PBEsol0 run on Sn4PbSTe4 (space group R3m, #160) finished: theoretical band gap = 0.85 eV
HSE06@PBE run on Li3N (space group P6/mmm, #191), uniaxial strain ε = +1% along [0001] finished: theoretical band gap = 2.03 eV; vs observed: unstrained Li3N (P6/mmm): band gap = 2.2 eV (300 K)
B3LYP run on ScAl2GaO6 (space group R3) finished: theoretical band gap = 6.70 eV
optB88-vdW run on Y2Si2O5Se2 (space group I4/mmm, #139), under an applied pressure of 4 GPa finished: theoretical band gap = 0.38 eV
HSE06@PBE run on Bi2Te3, sheet finished: theoretical band gap = 1.44 eV
BLYP run on HfZr2TiN4 (space group Cccm, #66) finished: theoretical band gap = 0.00 eV
HSE06@PBE run on wurtzite InP (space group P63mc, #186), under biaxial strain of -1% in the (11-20) plane finished: theoretical band gap = 1.48 eV; vs observed: InP (P63mc): band gap = 1.42 eV (nanostructure, 300 K, photoluminescence)
r2SCAN run on PbGe7 (space group P3m1), +3.6% uniaxial strain along [1-100], other dimensions held finished: theoretical band gap = 0.00 eV
PBEsol run on Sc6MgCdC2 (space group Fm-3m, #225) finished: theoretical band gap = 0.00 eV
HSE06 run on 6H-CdI2 (space group P3m1, #156) finished: theoretical band gap = 3.08 eV; vs observed: CdI2 (hexagonal): band gap = 3.47 eV
HSEsol run on Cu3VO4 (space group I-42m, #121) finished: theoretical band gap = 1.74 eV; vs observed: optical gap = 1.17 eV (roughly, at an unstated temperature, by diffuse reflectance, on a powder)
LDA run on V4NbC5 (space group I4/mmm, #139) finished: theoretical band gap = 0.00 eV
PBEsol run on ordered Hf0.5Zr0.5O2 (space group P-4m2, #115) finished: theoretical band gap = 4.23 eV
HSE06@PBE run on HfSnGe4Si2O16 (space group Cm) finished: theoretical band gap = 4.03 eV
PBE run on HfPtSi (space group F-43m, #216) finished: theoretical band gap = 1.28 eV
HSE06@PBE run on InGaAl2O6 (space group Cm, #8), under biaxial strain of +0.5% in the (001) plane finished: theoretical band gap = 4.45 eV